Simulation summary

| crystal | symmetry | case | theory | remark | result | observed |
|---|---|---|---|---|---|---|
| monoclinic ZnCd₃Se₃Te | Pm | -2.4% biaxial strain in the (010) plane, other dimensions held | DFT (PBEsol) | - | lowest optical phonon frequency at Γ (imaginary shown as negative) 27.81 cm^-1 | - |
| rhombohedral FeFrF₆ | R3̄ | on the lattice of FrOsF6 | r2SCAN meta-GGA | without LO-TO splitting | ω_max(Γ) 677 cm^-1 | - |
| orthorhombic GaInAl₂N₄ | Amm2 | - | PET-MAD-S 1.6+D3(BJ) (machine-learned potential) | without LO-TO splitting | ω_max(Γ) 757 cm^-1 | - |
| VGaCo2 | P4/mmm | - | SevenNet-l3i5 (machine-learned potential) | - | lowest optical phonon frequency at Γ (imaginary shown as negative) -54.22 cm^-1 | - |
| orthorhombic CuGe₂As₃ | Imm2 | - | DFT (PBEsol) | - | Debye temperature from elastic constants 306.4 K | - |
| CoTeI | Pmmn | at 2 GPa | r2SCAN meta-GGA | - | calculated band-gap energy 0.00 eV | - |
| MnP-type VS | - | - | r2SCAN meta-GGA | - | atomic volume 13.5 Å3/atom | volume = 14.11 Å³/atom (diffraction) |
| tetragonal Al₂Ga₃N₅ | I4̄m2 | at 6 GPa | DFT (PBEsol) | - | lowest optical phonon frequency at Γ (imaginary shown as negative) 137.6 cm^-1; isotropic average of the lattice thermal conductivity tensor at room temperature 112.4 W/mK; κ_L perpendicular to c at room temperature 134.1 W/mK; direction-averaged lattice contribution to the thermal conductivity at room temperature with every element isotopically pure 123.3 W/mK | Al0.4Ga0.6N (alloy, P63mc): thermal conductivity = 25 W/(m K) (300 K, 0.7 um thick HVPE film on sapphire, 3-omega) |
| tetragonal CoLaSi₃ | I4mm | - | DFT (PBEsol) | - | ΔH_f -0.77 eV per atom | - |
| monoclinic Zn₃MgSe₂Te₂ | Pm | - | r2SCAN meta-GGA | - | conduction-band effective mass 0.15 mₑ | - |
| trigonal Mo₄WTa | P3̄m1 | - | PET-OMat-S (machine-learned potential) | without LO-TO splitting | ω_max(Γ) 229 cm^-1 | - |
| orthorhombic Cu₂O₃ | Fdd2 | - | r2SCAN+D4 | doubtful: it includes the strain energy of another functional's geometry | ΔH_f -0.58 eV per atom | - |
| trigonal In₃Pd₂Ni | P3̄m1 | on the lattice of Pd2PtIn3 | DFT-LDA | - | DOS within ~0.2 eV of E_F 0.410 states/eV per atom | - |
| orthorhombic AlGa₃As₄ | Amm2 | - | evGW@r2SCAN | - | calculated band-gap energy 1.91 eV | Ga0.75Al0.25As (alloy, F-43m): band gap = 1.81 eV (film, 300 K, direct, reflectivity) |
| rhombohedral NaH₃N₃C₃O₃Cl | R3m | -1.5% biaxial strain in the (0001) plane | DFT-LDA | - | calculated band-gap energy 4.74 eV | - |
| CdZn7Se2Te6 | Pmm2 | +1.6% biaxial strain in the (010) plane, other dimensions held | HSE06 hybrid DFT | - | calculated minimum vertical band gap 1.768 eV | - |
| HfTeF2 | R3m | - | DFT (PBEsol) | - | lowest optical phonon frequency at Γ (imaginary shown as negative) 126.4 cm^-1; ε_∞ (isotropic average) 8.921; polarization-averaged long-wavelength refractive index 2.987 | - |
| tetragonal GaIr₂Sr₂Si | P4mm | - | DFT (PBEsol) | - | bulk resistivity at room temperature 28.6 uOhm cm | - |
| tetragonal Al₃GaIn₄P₈ | I4̄m2 | - | DFT-LDA | doubtful: it includes the strain energy of another functional's geometry | ΔH_f -0.37 eV per atom | - |
| rhombohedral Rb₄SeTe | R3̄m | -2.4% biaxial strain in the (11-20) plane | HSE06 hybrid DFT | - | atomic volume 46.6 Å3/atom | - |
| NbRh | P4/mmm | - | BEEF-vdW | - | DOS within ~0.2 eV of E_F 0.869 states/eV per atom; average electron speed at the Fermi level 5.798 10⁵ m/s | - |
| monoclinic CaSrBa₂Se₄ | P2/m | - | r2SCAN meta-GGA | - | a-axis length 7.805 angstrom; b-axis length 4.507 angstrom; lattice parameter c 7.829 angstrom; crystallographic density D_x 4.591 g/cc; avg. NN distance r_NN 3.136 angstrom; lattice parameter β (conventional cell) 109.4 degrees | - |
| rhombohedral Al₃PdHf₂ | R3̄m | - | r2SCAN meta-GGA | - | ΔH_f -0.68 eV per atom | - |
| monoclinic Sc₄PAsBi₂ | P2/m | at 0.5 GPa | MACE-MPA-0 (machine-learned potential) | - | lowest optical phonon frequency at Γ (imaginary shown as negative) 57.40 cm^-1 | - |